Computed values

crystal	symmetry	method	remark	result	lab value
CuPbMg2O4	Pmm2	r²SCAN+rVV10	-	mass density 5.331 g/cc; mean distance to the closest neighbouring atom 2.014 angstrom; cell parameter a 5.541 angstrom; b-axis length 5.574 angstrom; unit cell dimension c 3.866 angstrom; avg. NN distance at the Cu site (4 neighbors) 1.961 angstrom	-
PbZnSe<sub>2</sub>	Pmc2<sub>1</sub>	hybrid DFT (HSE06)	-	mass density 5.875 g/cc; mean distance to the closest neighbouring atom 2.562 angstrom; cell parameter a 4.109 angstrom; b-axis length 9.070 angstrom; unit cell dimension c 6.530 angstrom; avg. NN distance at the Zn site (4 neighbors) 2.482 angstrom	-
Sb3S4	C2/m	r²SCAN+rVV10	-	mass density 4.678 g/cc; mean distance to the closest neighbouring atom 2.607 angstrom; cell parameter a 7.624 angstrom; b-axis length 3.777 angstrom; unit cell dimension c 12.38 angstrom; lattice angle β of the conventional cell 100.7 °	-
YNbN<sub>2</sub>	P-6m2	DFT (r2SCAN)	-	mass density 7.069 g/cc; mean distance to the closest neighbouring atom 2.279 angstrom; cell parameter a 3.213 angstrom; unit cell dimension c 22.05 angstrom	-
LaPtCuIn<sub>2</sub>	P4/nmm	DFT-PBEsol	-	mass density 9.607 g/cc; mean distance to the closest neighbouring atom 2.769 angstrom; cell parameter a 4.438 angstrom; unit cell dimension c 11.01 angstrom; avg. NN distance at the Cu site (4 neighbors) 2.568 angstrom	-
AgCo<sub>3</sub>Al<sub>4</sub>	P4/mmm	DFT (r2SCAN)	-	mass density 6.533 g/cc; mean distance to the closest neighbouring atom 2.484 angstrom; cell parameter a 2.809 angstrom; unit cell dimension c 12.65 angstrom; avg. NN distance at the Ag site (14 neighbors) 2.924 angstrom	-
Y4NO3	Pm-3m	DFT (r2SCAN)	-	mass density 6.204 g/cc; mean distance to the closest neighbouring atom 2.409 angstrom; cell parameter a 4.817 angstrom; avg. NN distance at the Y site (6 neighbors) 2.409 angstrom	-
ScGaAl<sub>2</sub>P<sub>4</sub>	C2/m	DFT (r2SCAN)	-	mass density 3.562 g/cc; mean distance to the closest neighbouring atom 2.514 angstrom; cell parameter a 12.06 angstrom; b-axis length 3.615 angstrom; unit cell dimension c 6.343 angstrom; lattice angle β of the conventional cell 99.46 °	-
Nb<sub>3</sub>CoFe<sub>2</sub>	P4/mmm	DFT (r2SCAN)	-	mass density 8.540 g/cc; mean distance to the closest neighbouring atom 2.664 angstrom; cell parameter a 3.084 angstrom; unit cell dimension c 9.186 angstrom; avg. NN distance at the Co site (8 neighbors) 2.667 angstrom	-
Y<sub>3</sub>Co<sub>3</sub>Sn	Cmcm	DFT (r2SCAN)	-	mass density 6.559 g/cc; mean distance to the closest neighbouring atom 2.594 angstrom; cell parameter a 4.242 angstrom; b-axis length 10.17 angstrom; unit cell dimension c 13.20 angstrom; avg. NN distance at the Sn site (4 neighbors) 2.693 angstrom	-
Hf<sub>4</sub>TiTa	Amm2	DFT (r2SCAN)	-	mass density 12.57 g/cc; mean distance to the closest neighbouring atom 2.948 angstrom; cell parameter a 3.162 angstrom; b-axis length 5.100 angstrom; unit cell dimension c 15.45 angstrom; avg. NN distance at the Ta site (8 neighbors) 2.953 angstrom	-
2H-NbS<sub>2</sub>	-	r²SCAN+D3(BJ)	doubtful: a label or description may not fit the structure that was computed	mass density 4.457 g/cc; unit cell dimension c 12.18 angstrom	density 4.41 g/cm³ (hexagonal), a = 3.33, c = 11.95 Å (X-ray diffraction)
PbCu2GeO4	I222	DFT (r2SCAN)	-	mass density 7.487 g/cc; mean distance to the closest neighbouring atom 1.937 angstrom; cell parameter a 5.435 angstrom; b-axis length 5.469 angstrom; unit cell dimension c 7.029 angstrom; avg. NN distance at the Cu site (4 neighbors) 2.145 angstrom	-
ordered ZnGeP<sub>0.5</sub>As<sub>1.5</sub>	C2	DFT (r2SCAN)	-	mass density 5.051 g/cc; mean distance to the closest neighbouring atom 2.396 angstrom; cell parameter a 7.945 angstrom; b-axis length 11.07 angstrom; unit cell dimension c 7.947 angstrom; lattice angle β of the conventional cell 90.21 °	-
TiPdGeSi	Pmn2<sub>1</sub>	DFT (r2SCAN)	-	mass density 6.985 g/cc; mean distance to the closest neighbouring atom 2.545 angstrom; cell parameter a 3.949 angstrom; b-axis length 5.974 angstrom; unit cell dimension c 5.140 angstrom; avg. NN distance at the Pd site (11 neighbors) 2.799 angstrom	-
V<sub>2</sub>Ta<sub>4</sub>C<sub>3</sub>N<sub>3</sub>	P3m1	DFT (r2SCAN)	-	mass density 12.01 g/cc; mean distance to the closest neighbouring atom 2.173 angstrom; cell parameter a 2.936 angstrom; unit cell dimension c 16.74 angstrom; avg. NN distance at the Ta site (6 neighbors) 2.225 angstrom	-